First-principles data

rev-vdW-DF2 predicts that HgSe [Cmcm] has a ρ$_{calc}$ of 9.240 g/cm^3, a mean nearest-neighbour distance of 2.821 Å, a cell parameter a of 3.935 Å, a b-axis length of 12.83 Å, a c-axis length of 3.982 Å and a Hg-site bond length averaged over the 5 nearest neighbours of 2.838 Å. Experimentally, HgSe (tiemannite, F-43m) has a density of 8.26 g/cm³ (given as specific gravity of mineral).
DFT (LDA) gives SrTaNb2O6 [Amm2] a ρ$_{calc}$ of 7.432 g/cm^3, a mean nearest-neighbour distance of 2.029 Å, a cell parameter a of 2.898 Å, a b-axis length of 11.63 Å, a c-axis length of 7.293 Å and a Sr-site bond length averaged over the 12 nearest neighbours of 2.789 Å.
DFT (PBEsol) gives K3SbO4 [I-43m] a ρ$_{calc}$ of 3.397 g/cm^3, a mean nearest-neighbour distance of 2.217 Å, a cell parameter a of 6.666 Å and an average distance from the O site to the atoms in its nearest-neighbour shell of 1.914 Å.
DFT (PBE) predicts that cubic perovskite barium titanium oxide (+3% isotropic strain within the (001) plane) has a ρ$_{calc}$ of 5.731 g/cm^3, a mean nearest-neighbour distance of 2.188 Å, a minimum first-shell distance around Ba of 2.858 Å, a distance from barium to the furthest atom in its first coordination sphere of 2.928 Å and a strain along the (001) plane normal of -1.986 %. As measured, unstrained BaTiO3 (cubic, Pm-3m) has a density of 6.02 g/cm³.
DFT (LDA) gives monoclinic WTa$_{3}$C$_{4}$ [C2/m] (C2/m site ordering, fraction of unlike pairs = 46%) a ρ$_{calc}$ of 15.23 g/cm^3, a mean nearest-neighbour distance of 2.164 Å, a cell parameter a of 10.75 Å, a b-axis length of 6.222 Å, a c-axis length of 5.362 Å and a conventional-cell β of 109.6 °.
DFT (PBEsol) predicts that In4BP3Sb2 [R3m] has a ρ$_{calc}$ of 5.157 g/cm^3, a mean nearest-neighbour distance of 2.487 Å, a cell parameter a of 4.150 Å, a c-axis length of 52.25 Å and a B-site bond length averaged over the 4 nearest neighbours of 2.395 Å.
DFT (PBEsol) gives theta-Ni2Si [P63/mmc] a ρ$_{calc}$ of 7.583 g/cm^3, a mean nearest-neighbour distance of 2.308 Å, a cell parameter a of 3.869 Å, a c-axis length of 4.915 Å and an average distance from the Ni site to the atoms in its nearest-neighbour shell of 2.497 Å. Measurements on it find a density of 7.91 g/cm³ (θ, hexagonal, high-temperature) and a = 3.797, c = 4.898 Å (NiAs type, high-temperature phase, above 1214 C).
DFT (PBE) predicts that rhombohedral B$_{4}$C$_{3}$ [R-3m] has a ρ$_{calc}$ of 2.964 g/cm^3, a mean nearest-neighbour distance of 1.616 Å, a cell parameter a of 2.710 Å, a c-axis length of 20.94 Å and an average distance from the B site to the atoms in its nearest-neighbour shell of 1.659 Å.
DFT (r2SCAN) gives Ga7BN8 [Pm] a ρ$_{calc}$ of 6.008 g/cm^3, a mean nearest-neighbour distance of 1.828 Å, a cell parameter a of 5.047 Å, a b-axis length of 6.229 Å, a c-axis length of 5.371 Å and a conventional-cell β of 90.05 °.
DFT (PBE) gives orthorhombic AlInN$_{2}$ [Pna2$_{1}$] a ρ$_{calc}$ of 5.400 g/cm^3, a mean nearest-neighbour distance of 1.970 Å, a cell parameter a of 5.762 Å, a b-axis length of 6.698 Å, a c-axis length of 5.412 Å and a shortest In–X distance (X any atom) of 2.171 Å.
DFT (PBE) predicts that CeB2C2 [P4/mbm] has a ρ$_{calc}$ of 5.663 g/cm^3, a mean nearest-neighbour distance of 1.777 Å, a cell parameter a of 5.377 Å, a c-axis length of 3.768 Å and a Ce-site bond length averaged over the 16 nearest neighbours of 2.785 Å. Experiment gives it a = 5.396, c = 3.844 Å (diffraction).
DFT (PBEsol) gives PtPd3SiGe3 [Pm] a ρ$_{calc}$ of 10.10 g/cm^3, a mean nearest-neighbour distance of 2.462 Å, a cell parameter a of 5.682 Å, a b-axis length of 3.588 Å, a c-axis length of 6.133 Å and a conventional-cell β of 90.13 °.
DFT (r2SCAN) predicts that platinum has a ρ$_{calc}$ of 21.19 g/cm^3, a mean nearest-neighbour distance of 2.786 Å, a cell parameter a of 3.940 Å and a Pt-site bond length averaged over the 12 nearest neighbours of 2.786 Å. When Pt (Fm-3m) is measured, the density is 21.4 g/cm³ (cubic) and a = 3.92 Å (cubic).
rVV10 predicts that tetragonal gallium(III) antimonide [I4mm] (external pressure of 1.5 GPa) has a ρ$_{calc}$ of 6.052 g/cm^3, a mean nearest-neighbour distance of 2.717 Å and a Sb-site bond length averaged over the 3 nearest neighbours of 2.808 Å. Experiment gives GaSb (F-43m) at ambient pressure a density of 5.619 g/cm³ (single crystal, 293 K).
DFT (PBE) gives hexagonal aluminium phosphide [P-6m2] a ρ$_{calc}$ of 2.846 g/cm^3, a mean nearest-neighbour distance of 2.568 Å, a cell parameter a of 3.574 Å, a c-axis length of 3.056 Å and a shortest Al–X distance (X any atom) of 2.568 Å. Measurements on AlP (zincblende, F-43m) find a density of 2.38 g/cm³.
DFT (LDA) gives Hf [P6/mmm] a ρ$_{calc}$ of 14.37 g/cm^3, a cell parameter a of 4.854 Å and a c-axis length of 3.033 Å. When Hf (hcp, P63/mmc) is measured, the density is 13.09 g/cm³ (293 K).
DFT (LDA) predicts that rhombohedral Pt$_{3}$PbCaO$_{8}$ [R3m] has a ρ$_{calc}$ of 9.110 g/cm^3, a mean nearest-neighbour distance of 2.061 Å, a cell parameter a of 6.250 Å, a c-axis length of 15.53 Å and a Pb-site bond length averaged over the 6 nearest neighbours of 2.443 Å.
DFT (PBE) predicts that cubic V$_{4}$MgO$_{8}$ [F-43m] has a ρ$_{calc}$ of 4.153 g/cm^3, a mean nearest-neighbour distance of 1.960 Å, a cell parameter a of 8.289 Å and a V-site bond length averaged over the 6 nearest neighbours of 1.995 Å.
DFT (PBEsol) gives monoclinic TaHfGe$_{2}$Si$_{2}$ [C2] a ρ$_{calc}$ of 9.878 g/cm^3, a mean nearest-neighbour distance of 2.617 Å, a cell parameter a of 4.989 Å, a b-axis length of 8.557 Å, a c-axis length of 5.070 Å and a conventional-cell β of 119.4 °.
DFT (PBEsol) predicts that AsTaO4 [Cmmm] has a ρ$_{calc}$ of 7.366 g/cm^3, a mean nearest-neighbour distance of 2.004 Å, a cell parameter a of 6.732 Å, a b-axis length of 6.897 Å, a c-axis length of 3.107 Å and an As-site bond length averaged over the 6 nearest neighbours of 2.114 Å.
DFT (PBEsol) predicts that In2Ga3BN6 [P3m1] has a ρ$_{calc}$ of 6.261 g/cm^3, a mean nearest-neighbour distance of 1.878 Å, a cell parameter a of 3.207 Å, a c-axis length of 15.89 Å and a B-site bond length averaged over the 4 nearest neighbours of 1.816 Å.
DFT (PBE) gives cubic gold dioxide [Fd-3m] a ρ$_{calc}$ of 7.571 g/cm^3, a mean nearest-neighbour distance of 2.122 Å, a cell parameter a of 9.297 Å and an Au-site bond length averaged over the 6 nearest neighbours of 2.122 Å.
DFT (r2SCAN) predicts that orthorhombic Sc$_{4}$O$_{4}$TeSe [Cmmm] has a ρ$_{calc}$ of 4.791 g/cm^3, a mean nearest-neighbour distance of 2.314 Å, a cell parameter a of 5.190 Å, a b-axis length of 11.59 Å, a c-axis length of 5.190 Å and a Sc-site bond length averaged over the 4 nearest neighbours of 2.089 Å.
rev-vdW-DF2 predicts that alpha-stannous oxide has a ρ$_{calc}$ of 6.244 g/cm^3, a mean nearest-neighbour distance of 2.246 Å, a cell parameter a of 3.846 Å, a c-axis length of 4.845 Å and a shortest Sn–X distance (X any atom) of 2.246 Å. As measured, it has a density of 6.45 g/cm³ (tetragonal, 298 K) and a = 3.8, c = 4.82 Å (B10 or B11 type).
DFT (PBE) predicts that rutile titania has a ρ$_{calc}$ of 4.149 g/cm^3, a mean nearest-neighbour distance of 1.959 Å, a cell parameter a of 4.644 Å, a c-axis length of 2.964 Å and a Ti-site bond length averaged over the 6 nearest neighbours of 1.974 Å. In the lab, it shows a density of 4.24 g/cm³ (rutile, specific gravity) and a = 4.601, c = 2.963 Å (rutile, powder, XRD Rietveld refinement).
DFT (PBEsol) predicts that rhombohedral boron subarsenide [R-3m] has a ρ$_{calc}$ of 3.610 g/cm^3, a mean nearest-neighbour distance of 1.782 Å, a cell parameter a of 6.131 Å, a c-axis length of 11.85 Å and an As-site bond length averaged over the 3 nearest neighbours of 1.996 Å. As measured, it has a density of 3.583 g/cm³ (boron carbide type, rhombohedral, 300 K, X-ray) and a = 6.135, c = 11.894 Å (rhombohedral, alpha-boron related, hexagonal setting, powder X-ray diffraction).
DFT (PBE) predicts that monoclinic Al$_{2}$Li$_{2}$Se$_{3}$Te [C2] has a ρ$_{calc}$ of 3.531 g/cm^3, a mean nearest-neighbour distance of 2.487 Å, a cell parameter a of 12.53 Å, a b-axis length of 5.996 Å, a c-axis length of 6.113 Å and a conventional-cell β of 117.7 °.
DFT (PBEsol) predicts that cubic Ge$_{2}$ZrTiO$_{6}$ [Fm-3m] has a ρ$_{calc}$ of 5.077 g/cm^3, a mean nearest-neighbour distance of 2.108 Å, a cell parameter a of 7.924 Å and a Ge-site bond length averaged over the 12 nearest neighbours of 2.802 Å.
DFT (PBEsol) predicts that cubic copper(II) oxide [F-43m] has a ρ$_{calc}$ of 5.980 g/cm^3, a mean nearest-neighbour distance of 1.929 Å, a cell parameter a of 4.454 Å and a Cu-site bond length averaged over the 4 nearest neighbours of 1.929 Å. Experiment gives CuO (C2/c) a density of 6.45 g/cm³ (298 K).
PBE+D3(BJ) predicts that monoclinic Hf$_{4}$Se$_{5}$Te$_{3}$ [Cm] (Cm site ordering, fraction of unlike pairs = 46%) has a ρ$_{calc}$ of 7.870 g/cm^3, a mean nearest-neighbour distance of 2.710 Å, a cell parameter a of 26.19 Å, a b-axis length of 3.780 Å, a c-axis length of 6.538 Å and a conventional-cell β of 103.5 °.
PBE+D3(BJ) gives hexagonal tantalum(IV) telluride [P6$_{3}$/mmc] a ρ$_{calc}$ of 9.355 g/cm^3, a mean nearest-neighbour distance of 2.789 Å, a cell parameter a of 3.626 Å, a c-axis length of 13.60 Å and a Te-site bond length averaged over the 3 nearest neighbours of 2.789 Å. In experiments on TaTe2 (C2/m), the density is 9.4 g/cm³.
DFT (r2SCAN) predicts that hexagonal Hf$_{3}$C$_{2}$ [P6$_{3}$/mmc] has a ρ$_{calc}$ of 12.33 g/cm^3, a cell parameter a of 3.266 Å and an average distance from the Hf site to the atoms in its nearest-neighbour shell of 2.275 Å.